Crystal & Space group & Case & Functional & Remark & Result & experimental value \\
\hline
trigonal PtSeTe(11$\bar{2}$0) & P3m1, #156 & 3.9 Å thick & GGA-PBEsol & - & ionisation energy 4.21 eV & - \\
monoclinic TaTiW$_{2}$ & P2/m, #10 & - & r2SCAN meta-GGA & - & DOS within ~0.4 eV of E$_{F}$ 0.999 states/eV per atom & - \\
NiSb2 & Pnnm & Bi substituting for Sb, 1 in 16 & GGA-PBE & - & lattice parameter a 5.244 Å; b-axis lattice constant 6.398 Å; c-axis length 3.894 Å; avg. dopant–NN distance (4 neighbors) 2.751 Å; change in average atomic volume 0.843 % & - \\
monoclinic BiSbS$_{3}$ & Cm, #8 & 2D form, 1 monolayer & r2SCAN+D3(BJ) & - & hole conductivity effective mass (directional harmonic mean) 1.411 m0 & - \\
monoclinic SnSiS$_{2}$Se$_{2}$ & Pm, #6 & - & r2SCAN+D3(BJ) & - & calculated E$_{g}$ (direct) 1.042 eV & - \\
Mo4 S1 Se1 Te6 & P3m1, no. 156 & S$_{\mathrm{Te}}^{0}$ center (site 4 of 6), 36 atoms/cell & rev-vdW-DF2 & - & average nearest-neighbor outward relaxation at the defect site -0.103 Å; maximum host-atom displacement Δr$_{max}$ 0.103 Å & - \\
hexagonal ZrSiC$_{2}$ & P6$_{3}$mc, #186 & - & r2SCAN meta-GGA & - & lattice parameter a 3.307 Å; c-axis length 11.25 Å & - \\
LaRu2As2 & I4/mmm & neutral Ru interstitial, 25-atom cell, from the pure elements & GGA-PBE & doubtful: it includes the strain energy of another functional's geometry & E$_{form}$ 2.56 eV & - \\
rutile manganese(IV) oxide & - & - & GGA-PBE & not the ground state; doubtful & DOS within ~0.2 eV of E$_{F}$ 0.143 states/eV per atom; spin polarization ratio near the Fermi energy 91.01 % & - \\
trigonal Ge$_{2}$PbC$_{3}$ & P3m1, #156 & neutral point defect Vac$_{\mathrm{C}}$ (site 2 of 3), 24 atoms/cell & r2SCAN meta-GGA & - & average nearest-neighbor outward relaxation at the defect site 0.180 Å; maximum host-atom displacement Δr$_{max}$ 0.180 Å & - \\
Zr3TiSe8 & Pmm2 & sheet, 2 layers & PBE+D3(BJ) & - & cleavage energy E$_{cl}$ 0.44 J m-2 & - \\
rhombohedral indium gallium zinc oxide(11$\bar{2}$0) & R3m, #160 & 8.2 Å thick & r2SCAN meta-GGA & - & surface formation energy 1.25 J m-2 & - \\
NbSSe & R3m & sheet, 1 layer & LDA (VWN) & - & DOS within ~0.2 eV of E$_{F}$ 0.909 states/eV per atom & - \\
zinc-blende GaN & F-43m & - & SevenNet-l3i5 (machine-learned potential) & - & volume 11.8 Å³/atom & GaN (P63mc): volume = 11.52 Å³/atom (diffraction) \\
SnPtTe4 & - & (110) film, about 11 Å thick ({100} on the underlying cubic axes), with Hf for the outermost Pt & BLYP & - & E$_{vac}$ − E$_{CBM}$ 4.31 eV & - \\
Y2FeCo3B4 & C222 & - & MACE-MPA-0 (machine-learned potential) & - & polycrystalline shear wave velocity 4.068 km s⁻¹; θ$_{D}$ from the mean sound velocity 585.2 K & - \\
moly disulfide & - & point defect Sb$_{\mathrm{S}}$ in a sheet, with 4.17% antimony & DFT-LDA & doubtful: the moment doesn't fit the electron count, so bands are partly filled on this k-mesh & net spin magnetic moment per cell 0.880 Bohr magnetons; largest atomic spin magnetic moment 0.093 Bohr magnetons & - \\
2H-tungsten(IV) telluride & - & 2D form, thickness of 3 layers & vdW-DF2 & - & calculated E$_{g}$ 0.99 eV & WTe2 (1T'): band gap = 0.06 eV (monolayer, film, epitaxial, approximate, spin-orbit gap, STS and ARPES) \\
C40 tantalum disilicide(0001) & - & 10.9 Å thick & r2SCAN meta-GGA & doubtful: it includes the strain energy of another functional's geometry & surface formation energy 2.51 J m-2 & - \\
orthorhombic Ge$_{5}$Si(100) & Imm2, #44 & H-terminated 6.0 Å slab & GGA-PBEsol & - & E$_{vac}$ − E$_{CBM}$ 3.28 eV & - \\
monoclinic GeSi$_{2}$N$_{4}$ & Cc, #9 & - & HSE06@PBE & - & calculated maximum bandgap in the neighbourhood of the Fermi energy 4.728 eV; calculated gap between the highest occupied and lowest unoccupied levels 4.728 eV & - \\
bcc wolfram & - & point defect Mo$_{\mathrm{W}}$, site fraction 1/32 & r2SCAN meta-GGA & - & DOS within ~0.4 eV of E$_{F}$ 0.415 states/eV per atom & - \\
orthorhombic In$_{3}$PSb$_{2}$(010) & Imm2, #44 & 20.1 Å thick & revPBE+D3(BJ) & - & E$_{vac}$ − E$_{CBM}$ 4.14 eV & - \\
rhombohedral lithium indate(11$\bar{2}$0) & R$\bar{3}$m, #166 & 4.8 Å thick & PBE0@PBE & - & E$_{vac}$ − E$_{CBM}$ 3.29 eV & - \\